DFT results

CoAuCu [P3m1, no. 156], at 2.5 GPa / PET-OMat-S (machine-learned potential) / volume 13.7 Å^3/atom
In6WO12 [R-3], +0.75% biaxial strain in the (0001) plane / GGA-PBEsol / a 9.572 Å / lattice parameter c 8.879 Å / D_calc 7.529 g/cm³ / average nearest-neighbor distance 2.027 Å / minimum distance from W to its nearest neighbors 1.933 Å / largest W–ligand distance in the first coordination shell 1.933 Å [measured: unstrained In6WO12 (R-3): a = 9.494, c = 8.952 Å]
C15 ThRu2, under biaxial strain of +1% in the (001) plane / GGA-PBEsol (remark: without LO-TO splitting) / maximum zone-center phonon frequency (no LO-TO splitting) 252 cm⁻¹
AuIn8Sb [C222, no. 21] / SevenNet-l3i5 (machine-learned potential) / volume 27.5 Å^3/atom
Co3Ag3Sn2 [Pmm2, no. 25], under biaxial strain of +1% in the (100) plane / GGA-PBE (remark: doubtful: the k-mesh, or the interpolation on it, may be too coarse) / largest atomic spin magnetic moment 1.597 μB
Cd2SeTe [R3m, no. 160], under biaxial strain of -1.5% in the (0001) plane / GGA-PBE / elastic strain energy 3.740 meV/atom / mean in-plane stress σ_∥ (positive = tensile) -1.096 GPa
Heusler MnCo2Si / GGA-PBE / N(E) within ~0.2 eV of E_F 0.316 states/eV per atom / average Fermi velocity 5.000 10⁵ m/s / degree of spin polarisation around E_F 99.86 % / largest atomic spin magnetic moment 2.906 μB [measured: ordered moment = 3.57 μB (Heusler, for Mn)]
ZrN [P63/mmc, no. 194], -0.5% [0001] uniaxial strain / r²SCAN / a 3.190 Å / lattice parameter c 5.461 Å / D_calc 7.263 g/cm³ / average nearest-neighbor distance 2.292 Å / minimum distance from N to its nearest neighbors 2.292 Å / largest N–ligand distance in the first coordination shell 2.292 Å [measured: unstrained ZrN (fcc, Fm-3m): density = 7.32 g/cm³]
TaTe2, 2D slab, biaxial strain ε_∥ = +3% / r²SCAN / work function 5.13 eV
TiTa [Cmmm, no. 65] / PET-OMAD-S (machine-learned potential) / volume 17.0 Å^3/atom
CaMgF4 [Cmmm, no. 65], +2.4% [100] uniaxial strain / GGA-PBE (remark: without LO-TO splitting) / maximum zone-center phonon frequency (no LO-TO splitting) 449 cm⁻¹
NaS [Fm-3m, no. 225], at 6 GPa / LDA / volume 18.4 Å^3/atom [measured: NaS (R-3m) at ambient pressure: volume = 26.23 Å³/atom (diffraction)]